Simulation summary

| Formula | Space group | System | experimental value | Theory | Remark | Result |
|---|---|---|---|---|---|---|
| BaGa$_5$ intermetallic | P6/mmm | - | - | OFR2 | - | density of electronic states g(E) within roughly 0.2 eV on either side of the Fermi level 0.461 states/eV per atom |
| Li$_2$Ga$_2$Se$_3$S | C2 | - | - | HSE | doubtful: it includes the strain energy of another functional's geometry | energy relative to the composition-weighted average of LiGaS$_2$ and LiGaSe$_2$ in their I-42d forms 3.223 meV/atom |
| A15 Ti3Hg | Pm-3n | - | a = 5.188 Å (Cr3Si type) | GGA-PBEsol | - | calculated density 8.514 g cm⁻³; average nearest-neighbor distance 2.636 Å; unit-cell parameter a 5.121 Å; mean distance between the titanium site and the 14 closest atoms 2.975 Å |
| CoAsO$_4$ | C2/m | under 2 GPa pressure | - | evGW0@PBEsol | - | calculated minimum vertical band gap 2.905 eV |
| W2IrRu | I4/mmm | on the lattice of W2IrCo | - | DFT-LDA | - | density of electronic states g(E) within roughly 0.2 eV on either side of the Fermi level 0.700 states/eV per atom; Fermi-surface average of v$_F$ 6.814 10⁵ m/s |
| AgAu | P4/nmm | - | Au0.5Ag0.5 (alloy, Fm-3m): plasma energy = 9.02 eV (film, Drude term of a Drude plus two-critical-point model) | GGA-PBEsol | - | density of electronic states g(E) within roughly 0.2 eV on either side of the Fermi level 0.294 states/eV per atom; direction-averaged Drude plasma frequency 8.679 eV; ω$_p$ (basal plane) 8.908 eV; Drude ħω_p (c-axis component) 8.201 eV; (ρλ)_avg over directions 8.742 10⁻¹⁶ Ω m²; basal-plane ρλ 8.270 10⁻¹⁶ Ω m² |
| AlNO4 | P21 | - | - | r²SCAN | without LO-TO splitting | highest phonon wavenumber at q = 0 (without LO–TO splitting) 1109 cm-1 |
| yttrium gallium selenide (Y$_3$GaSe$_2$) | C2/m | - | - | rMS-RPBEl | - | density of electronic states g(E) within roughly 0.4 eV on either side of the Fermi level 0.258 states/eV per atom |
| indium tin sulfide (In$_2$SnS) | I-42d | +2.25% [110] uniaxial strain, lateral dimensions fixed | - | r²SCAN | - | lowest q = 0 optical phonon frequency ν$_{opt}$ (minus sign if imaginary) 43.93 cm-1 |
| full-Heusler NbNi$_2$Sn | - | - | - | GGA-PBEsol | without LO-TO splitting | highest phonon wavenumber at q = 0 (without LO–TO splitting) 188 cm-1 |
| Ge$_5$SSe$_3$Te | R3m | under 6 GPa pressure | - | r²SCAN | - | unit-cell parameter a 3.873 Å; unit-cell parameter c 48.60 Å; calculated density 5.993 g cm⁻³; average nearest-neighbor distance 2.631 Å; shortest bond length from Se to its first coordination sphere 2.621 Å; longest Se bond length in the first coordination shell 2.903 Å |
| Nb2FeMn | Fm-3m | - | - | SCAN | - | density of electronic states g(E) within roughly 0.2 eV on either side of the Fermi level 0.650 states/eV per atom; Fermi-surface average of v$_F$ 3.581 10⁵ m/s; spin polarization near the Fermi level 58.35 %; maximum atom-resolved spin moment 1.789 Bohr magnetons |
| RbCsI$_2$O$_6$ | Pm | - | - | r²SCAN | - | hole effective mass (harmonic mean over directions) 0.861 m_e; G$_H$ 15.29 GPa; VRH-averaged elastic modulus E 37.98 GPa; Poisson's ratio (Hill) 0.241; longitudinal wave speed c$_L$ in a polycrystal 3.060 km s⁻¹ |
| PtNiCu$_2$ intermetallic | I4/mmm | - | - | PET-OMat-S (machine-learned potential) | - | mean atomic volume 13 Å3/atom |
| L12 Pt$_3$In | Pm-3m | biaxially strained by +1.6% in the (111) plane | - | HISS | - | density of electronic states g(E) within roughly 0.2 eV on either side of the Fermi level 0.538 states/eV per atom; Fermi-surface average of v$_F$ 5.211 10⁵ m/s; E(ε) − E(0) 8.248 meV/atom; average in-plane stress (tensile positive) 5.043 GPa |
| h-boron nitride | P6$_3$/mmc | under uniaxial strain of +1.5% in the [1-100] direction | unstrained BN (hexagonal, P63/mmc): highest zone-centre phonon = 1370 cm⁻¹ (Lorentz oscillator parameters from literature infrared data) | r2SCAN+rVV10 | without LO-TO splitting | highest phonon wavenumber at q = 0 (without LO–TO splitting) 1349 cm-1 |
| BaScGeF | P4/nmm | - | - | HSE | - | lowest q = 0 optical phonon frequency ν$_{opt}$ (minus sign if imaginary) 52.02 cm-1 |
| sodium potassium sulfide (NaK$_3$S$_2$) | P-4m2 | - | - | HSE | - | calculated density 1.791 g cm⁻³; average nearest-neighbor distance 3.117 Å; unit-cell parameter a 5.119 Å; unit-cell parameter c 7.233 Å; mean distance between the sodium site and the 4 closest atoms 3.082 Å |
| Rb2Ag2SeTe | P-6m2 | - | - | DFT-LDA | - | ΔH$_f$ -0.6 eV/atom |
| BSb (boron antimonide) | R-3m | - | - | r²SCAN | - | mean atomic volume 19 Å3/atom |
| NaAgC2 | P4/mmm | - | highest zone-centre phonon = 1965 cm⁻¹ (powder, Raman) | DFT-LDA | without LO-TO splitting | highest phonon wavenumber at q = 0 (without LO–TO splitting) 2006 cm-1 |
| SrB2PtO6 | R-3 | +1% biaxial strain in the (11-20) plane | - | GGA-PBEsol | - | mean atomic volume 12 Å3/atom |
| AuAg$_3$ intermetallic | I4/mmm | -3% biaxial strain in (001), no Poisson relaxation | - | GGA-PBEsol | - | lowest q = 0 optical phonon frequency ν$_{opt}$ (minus sign if imaginary) 113.0 cm-1 |
| Sc$_2$TeSe | P-6m2 | under uniaxial strain of +1.5% in the [0001] direction | - | r²SCAN | - | unit-cell parameter a 3.931 Å; unit-cell parameter c 6.919 Å; calculated density 5.317 g cm⁻³; average nearest-neighbor distance 2.819 Å; shortest bond length from Se to its first coordination sphere 2.783 Å; longest Se bond length in the first coordination shell 2.783 Å |